K4ThMo4O16 (I41/a): theory against experiment

Volume: calculated: r²SCAN 17.76 Å³/atom | measured: 17.54 Å³/atom (293 K, diffraction)